DFT results

PET-OMat-S (machine-learned potential) gives Co2Al2SiGe (P4/nmm, No. 129) (2 + 2 superlattice) a K_0 of 135 GPa.
MACE-MPA-0 (machine-learned potential) predicts that ordered RhAl0.5In0.5 (R-3m, No. 166) (2 + 2 superlattice) has a K_0 of 164 GPa.
MACE-MPA-0 (machine-learned potential) gives CeAgOS (P4/nmm, No. 129) a K_0 of 78 GPa.
PBEsol gives RuO2 (P42/mnm) a K_0 of 285 GPa. When it is measured, the bulk modulus is 270 GPa (single crystal, high-pressure single-crystal X-ray diffraction).